Within r2SCAN, the (10-10) facet of TlAcSe2 (R-3m) (film 13.0 angstroms in thickness) is found to have a theoretical lowest direct bandgap of 1.804 eV. Mg_Ag (site 3 of 3) in Cu2Ag5 (I4/mmm) (substituted fraction x = 1/25) was studied in PET-OMat-S (machine-learned potential), where its ΔE_sub equals -0.73 eV. Kr_i^0 in ZrMg3 (P4/mmm) (48-atom supercell) was studied in PBEsol, where its density of states N(E) averaged over approximately E_F ± 0.4 eV equals 0.584 states/eV per atom. The (001) surface of NbRhNi2 (Pmmn) (13.8 Å film) was studied in HSE06, where its density of states N(E) averaged over approximately E_F ± 0.2 eV equals 0.406 states/eV per atom. Within r²SCAN+rVV10, Cd_Sn in ilmenite-type SnZnO3 (R-3) (substituted fraction x = 1/8) is found to have a ΔE_sub of 5.14 eV. Within HSE06, Ag_Cu in GaInCu2S4 (I-42m) (substituted fraction x = 1/8) is found to have a theoretical maximum gap around the Fermi energy of 1.448 eV and a theoretical ε(lowest unoccupied) − ε(highest occupied) of 1.448 eV. Al_Ca^0 (next to 12 Al, 1 Ca and 3 Y) in Al8YCa3 (P3m1) (36 atoms per supercell, pure elements as reference) was studied in PBEsol, where its defect formation enthalpy ΔH_f equals 1.36 eV. The (10-10) facet of GaMg2 (P-62m) (film 4.7 angstroms in thickness) was studied in PBEsol+D3(BJ) (remark: doubtful), where its work function Φ equals 4.07 eV. Within r2SCAN, Ta2WSn (Ama2) is found to have an enthalpy of formation of 0.00 eV/atom. Within BEEF-vdW, a (110) film of Pt3Fe2V (thickness ≈ 8 Å, indexed as {110} in the underlying tetragonal cell, Os substituted for the outermost Fe) is found to have a magnetic moment per atom of 0.69 Bohr magnetons per atom. Within HSE06, Ga8ZnRu3Sc3 (R3m) (closely spaced impurity pair) (remark: doubtful: it includes the strain energy of another functional's geometry) is found to have an energy of the pair relative to the two isolated defects of 0.033 eV. The (11-20) facet of CoAuO2 (R-3m) (film 4.3 angstroms in thickness) was studied in r²SCAN+rVV10, where its work function Φ equals 4.98 eV. Within r2SCAN, Zr3Pt3ZnGa2 (Amm2) is found to have a density of states N(E) averaged over approximately E_F ± 0.4 eV of 0.425 states/eV per atom. α-BeO was studied in r2SCAN, where its cell volume per atom equals 6.9 Å^3/atom. In the lab, BeO (P63mc) shows a volume of 6.90 Å³/atom (diffraction). The (0 1 0) facet of Sc6Te2Se (C2/m) (film 5.7 angstroms in thickness) was studied in HSE06 (remark: doubtful: it includes the strain energy of another functional's geometry), where its surface formation energy equals 1.11 J m-2. Within HSE06, Ga_Al in AlYGeO5 (Pbam) (substituted fraction x = 1/4) is found to have a theoretical maximum gap around the Fermi energy of 5.832 eV and a theoretical ε(lowest unoccupied) − ε(highest occupied) of 5.832 eV. Within HSE06, AgVF6 (C2/m) (remark: doubtful: it includes the strain energy of another functional's geometry) is found to have an enthalpy of formation of -2.43 eV/atom. Li_Cu (site 1 of 4) in Sn3Cu10 (P63/m) (substituted fraction x = 1/20) was studied in WC (remark: doubtful: it includes the strain energy of another functional's geometry), where its ΔE_sub equals -0.72 eV. I_i^0 in ThCs2Br5I (I4mm) (36-atom supercell) was studied in r²SCAN+D3(BJ)-ATM, where its total magnetic moment per cell equals 1 μ_B and its largest local spin magnetic moment μ_spin equals 0.605 μ_B. Within HSE12s, a sheet of MnCa2Br6 (C2/m) (2L) is found to have a CBM effective mass of 0.74 m0. Cu4PtLa (P-6m2) was studied in PBEsol, where its density of states N(E) averaged over approximately E_F ± 0.4 eV equals 0.465 states/eV per atom. Within HSE06, the (0 1 0) facet of AlGa3InSb5 (Cm) (film 6.6 angstroms in thickness) is found to have a theoretical band-gap energy of 0.61 eV. Within r2SCAN, Pd_Si^0 in Pd8Si2P (P-1) (33-atom supercell) is found to have a mean radial displacement of the defect's first coordination shell (positive outward) of 0.133 Å and a greatest distance moved by any host atom of 0.372 Å. Within r²SCAN+rVV10, Pt2SSe3 (P3m1) is found to have a density of states N(E) averaged over approximately E_F ± 0.4 eV of 0.142 states/eV per atom.